crystal; space group; measured; method; volume [Å³/atom]
monoclinic Co₂RbO₄; P2₁/m; -; DFT-r2SCAN; 12.8
KAu2As; I41/amd; -; HSEsol; 32.2
monoclinic Nb₂Rb₃AsSe₁₁; Cc; volume 29.12 Å³/atom (diffraction); r2SCAN+rVV10; 29.0
orthorhombic Cr₆ScGe₆; Amm2; -; DFT-r2SCAN; 15.2
hexagonal BiPtBa; P-6m2; -; DFT-r2SCAN; 31.4
stannite Ag2CdGeSe4; I-42m; -; r2SCAN+rVV10; 26.0
monoclinic VS₂Cl₂; C2/m; -; DFT-PBE; 25.0
orthorhombic UAgRbSe₃; Cmcm; volume 28.27 Å³/atom (153 K, diffraction); r2SCAN+rVV10; 28.4
Fe4Co2BP2; Amm2; -; DFT-r2SCAN; 10.3
tetragonal BiTi₂; I4/mmm; -; DFT-r2SCAN; 21.6
tetragonal IrRbGe₃; I4mm; -; DFT-r2SCAN; 21.2
rhombohedral Ni₁₂LaB₆; R-3m; Ni12LaB6 (Cmc21): volume 10.37 Å³/atom (diffraction); DFT-PBE; 10.4
cubic TcKO₃; Pm-3m; -; DFT-r2SCAN; 11.7
Ni2CoSiS4; C2; -; DFT-r2SCAN; 16.8
GdAg2Hg4; I4/mmm; -; DFT-r2SCAN; 21.6
cubic EuTe; F-43m; EuTe (Fm-3m): volume 35.68 Å³/atom (diffraction); r2SCAN+D3; 48.5